First-principles data

r2SCAN+rVV10 predicts that RbSnGeSiP3 (Cmc21) has a ΔE_f of -0.3 eV atom⁻¹.
DFT-r2SCAN predicts that Sc10Pt4Cu3Ag3Sn6Sb4 (P2, No. 3) has a V/N of 21 Å³/atom.
DFT-PBEsol predicts that Mn2Fe3Sb4 (P42/m, No. 84) has a ρ of 8.01 g/cc, an E_hull (compound itself excluded from the hull) of 101 meV atom⁻¹ and a total DOS at the Fermi energy of 0.63 per eV per atom.
DFT-PBEsol gives the Sc5Hf2Ta3Os10 (1 1 8) surface (I4/mmm, No. 139) an E_surf of 3.0 J/m2.
DFT-r2SCAN predicts that the (10-10) surface of NbP (P-6m2) has an E_surf of 2.4 J/m2.
DFT-r2SCAN predicts that the Ni3In6Te (3 1 1) surface (Fmm2, No. 42) (NSP calculation) has an E_surf of 0.6 J/m2.
DD-r2SCANH with spin-orbit coupling gives NbVO5 (Pnma, No. 62) a theoretical bandgap of 3.9 eV.
DFT-r2SCAN gives MgSiP2 (magnesium silicon phosphide) (Pna21, No. 33) a minimum swap energy ΔE_swap over pairs of unlike atoms of 1.83 eV.
r2SCAN+rVV10 predicts that SrCaHf2O6 (P42mc, No. 105) has a V/N of 13 Å³/atom.
DFT-HSE06 predicts that BiCu3S3 (P212121) has a theoretical minimum direct band gap of 1.86 eV and a theoretical E_g (with SOC) of 1.29 eV. Measurements on BiCu3S3 (P212121) find an optical gap of 1.2 eV (direct forbidden Tauc fit, optical absorption). Measurements on BiCu3S3 (P212121) find a smallest direct gap of 1.18 eV (film, 80 K, optical absorption onset).
DFT-r2SCAN gives ordered In0.5Ga0.5P (P-42c, No. 112) a donor level depth E_C − E_D (hydrogenic model) of 10.0 meV, an orbit radius of a donor electron in the hydrogenic model of 58.6 Å and an effective static dielectric constant seen by a point charge of 12.2.
DFT-r2SCAN predicts that the Y3Ni11 (3 1 1) surface (Fm-3m, No. 225) has an E_surf of 1.6 J/m2.
DFT-r2SCAN gives Ni16CuGa15 (Fm-3m, No. 225) a ΔE_f of -0.3 eV atom⁻¹.
DFT-r2SCAN gives LaZr5N8 (P21/m, No. 11) a ρ of 6.60 g/cc, an E_hull (compound itself excluded from the hull) of 166 meV atom⁻¹, a cohesive energy of 6.66 eV atom⁻¹ and a total DOS at the Fermi energy of 0.20 per eV per atom.
DFT-r2SCAN predicts that Pb12Ti11TcO36 (P4mm, No. 99) has a theoretical bandgap of 1.3 eV.
DFT-r2SCAN predicts that GaAl2Ge2As3 (R3m) has a ΔE_f of -0.4 eV atom⁻¹.
DFT-r2SCAN gives Er3Rh2Ge3 (Cmcm, No. 63) a bulk modulus B_0 of 116 GPa.
r2SCAN+U gives TlCa5Co2(SeO3)8 (C2, No. 5) a theoretical bandgap of 1.3 eV.
r2SCAN+rVV10 predicts that NH4Rb4Mn2Cl9 (I-4m2, No. 119) has a total magnetic moment per atom of 0.0 Bohr magnetons per atom.
RPBE gives the NdNi4Si (1 1 0) surface (Cmmm, No. 65) a DFT (RPBE) adsorption energy for N* of -0.75 eV.
DFT-r2SCAN predicts that Be3Ga2Si6O18 (C2, No. 5) has a V/N of 12 Å³/atom.
DFT-r2SCAN predicts that the Ta2WRe4Al (1 1 6) surface (I4/mmm, No. 139) has an electron work function of 4.5 eV.
DFT-HSE06 predicts that Cu2ZnSiSe4 (Pmn21) has a total magnetic moment per atom of 0.0 Bohr magnetons per atom.
r2SCAN+D4 predicts that AlAsSe3 (C2/m) has an elastic shear modulus of 10 GPa and a modulus of elasticity in tension of 26 GPa.